1. ordered Ge0.125Si0.875 (P1), neutral interstitial Ge (Ge_i), supercell of 32 atoms, under silicon-rich conditions: PET-OMat-S (machine-learned potential) defect formation energy 3.67 eV
2. SiO2 (P21/c): DFT-HSE06 theoretical Eg^dir 7.503 eV [measured: SiO2 (P42/mnm): optical gap = 8.75 eV (single crystal, 290 K, optical absorption threshold)]
3. chalcopyrite MgGeAs2, Ru at the Ge position (Ru_Ge), 1-in-8 replacement: DFT-PBEsol substitution energy E_sub 1.35 eV
4. IrTa7 (Pm-3), neutral antisite Ta on the Ir sublattice (Ta_Ir), supercell of 32 atoms, under iridium-rich conditions: DFT-HSE06 (remark: doubtful: it includes the strain energy of another functional's geometry) defect formation energy 2.97 eV